Computed values

* tetragonal Al3SnGd [I4mm]: HSE03 (remark: without LO-TO splitting) highest zone-center phonon 342 cm-1
* orthorhombic Ga4Zn2InMgBa2 [C222], (001) plane strained biaxially by -0.5%: CHGNet 0.3.0 (machine-learned potential) (remark: without LO-TO splitting) highest zone-center phonon 166 cm-1
* tetragonal Rh2FeTi3 [P4/mmm]: HSE06 hybrid DFT (remark: doubtful: the cells may be in different spin or electronic states, so their differences needn't come from the stated change; without LO-TO splitting) highest zone-center phonon 353 cm-1
* tetragonal ZnNbSc2 [P4/mmm], (100) in-plane biaxial strain of -3.6%, no out-of-plane cell relaxation: r2SCAN meta-GGA (remark: without LO-TO splitting) highest zone-center phonon 258 cm-1
* tetragonal LiSbAs2 [I-42d]: DFT (PBEsol) (remark: without LO-TO splitting) highest zone-center phonon 368 cm-1
* cubic TiZnF6 [Fm-3m], (001) plane strained biaxially by +1.5%: DFT (PBEsol) (remark: without LO-TO splitting) highest zone-center phonon 649 cm-1
* B2 CoTi [Pm-3m], +4.5% shear deformation between [001] and [110]: r2SCAN meta-GGA (remark: without LO-TO splitting) highest zone-center phonon 257 cm-1
* orthorhombic CoMn [Pmma], at 8 gigapascals: HSE06 hybrid DFT (remark: without LO-TO splitting) highest zone-center phonon 344 cm-1
* orthorhombic HgRh2Ca2 [Immm], lattice fixed to that of Ca2Rh2Zn: r2SCAN meta-GGA (remark: without LO-TO splitting) highest zone-center phonon 247 cm-1
* rhombohedral NbTi7C4 [R3m]: DFT (PBEsol) (remark: without LO-TO splitting) highest zone-center phonon 728 cm-1
* orthorhombic Zn5AlV2 [C222]: HSE06 hybrid DFT (remark: without LO-TO splitting) highest zone-center phonon 277 cm-1
* cubic Cr7Ge [Pm-3], (001) plane strained biaxially by +0.5%: r2SCAN meta-GGA (remark: without LO-TO splitting) highest zone-center phonon 327 cm-1
* monoclinic AlGaIn2Sb4 [Pm]: DFT (PBEsol) (remark: without LO-TO splitting) highest zone-center phonon 303 cm-1
* SiGe3 [R3m], -1.5% biaxial strain in the (0001) plane: r2SCAN meta-GGA (remark: without LO-TO splitting) highest zone-center phonon 413 cm-1
* monoclinic Hf2Lu2O7 [C2/m], lattice fixed to that of La2Hf2O7: r2SCAN meta-GGA (remark: without LO-TO splitting) highest zone-center phonon 736 cm-1
* cubic CdScLaMg [F-43m], -1% strain applied along the [100] axis: HSE06 hybrid DFT (remark: without LO-TO splitting) highest zone-center phonon 214 cm-1
* trigonal Al4In2N3As3 [P3m1], lattice fixed to that of In2Al4N3P3: MACE-MPA-0 (machine-learned potential) (remark: without LO-TO splitting) highest zone-center phonon 718 cm-1
* rhombohedral NiBa2Ge [R3m]: PET-OMat-S (machine-learned potential) (remark: without LO-TO splitting) highest zone-center phonon 164 cm-1
* rhombohedral Sn7S5Se2 [R-3m]: r2SCAN meta-GGA (remark: without LO-TO splitting) highest zone-center phonon 225 cm-1
* tetragonal Ga5IrTi [P4/mmm]: HSE06 hybrid DFT (remark: without LO-TO splitting) highest zone-center phonon 254 cm-1
* Co2NbSi2 [I4/mmm], +1.6% biaxial strain in the (100) plane: DFT (PBEsol) (remark: without LO-TO splitting) highest zone-center phonon 537 cm-1
* monoclinic Ga2Li2SSe3 [C2]: SevenNet-0 (machine-learned potential) (remark: without LO-TO splitting) highest zone-center phonon 305 cm-1
* Mg2C3 [Pnnm], +2.25% shear strain between [001] and [010]: DFT (PBEsol) (remark: without LO-TO splitting) highest zone-center phonon 1745 cm-1
* orthorhombic Mg2Cd2STe2Se [Amm2]: PET-OMat-S (machine-learned potential) (remark: without LO-TO splitting) highest zone-center phonon 282 cm-1
* rhombohedral PbCsBr3 [R-3c], (0001) plane strained biaxially by +1.5%: MACE-MPA-0+D3(BJ) (machine-learned potential) (remark: without LO-TO splitting) highest zone-center phonon 150 cm-1
* cubic InPd [Pm-3m], (111) plane strained biaxially by +2%: HSE06 hybrid DFT (remark: without LO-TO splitting) highest zone-center phonon 150 cm-1
* hexagonal La2O3 [P-3m1]: PET-OMAD-S (machine-learned potential) (remark: doubtful: it relaxed to a cell whose proportions differ from the given one's by over 8%; without LO-TO splitting) highest zone-center phonon 355 cm-1 [lab value: highest zone-centre phonon = 408 cm⁻¹ (single crystal, Raman spectroscopy)]
* orthorhombic Sn2Si3 [Imm2], at 1.5 gigapascals: r2SCAN meta-GGA (remark: without LO-TO splitting) highest zone-center phonon 448 cm-1
* cubic Ag7Ir [Fm-3m], (001) plane strained biaxially by -1.5%: HSE06 hybrid DFT (remark: without LO-TO splitting) highest zone-center phonon 183 cm-1
* monoclinic Cd2AgCuBa2S5 [Cm], (001) in-plane biaxial strain of +2.25%, no out-of-plane cell relaxation: HSE06 hybrid DFT (remark: without LO-TO splitting) highest zone-center phonon 292 cm-1
* Ca3W2N6 [I4/mmm], -3.6% biaxial strain in the (001) plane: PET-MAD-S 1.6 (machine-learned potential) (remark: without LO-TO splitting) highest zone-center phonon 868 cm-1
* tetragonal Ge2SSe [I4_1/amd]: BEEF-vdW (remark: without LO-TO splitting) highest zone-center phonon 174 cm-1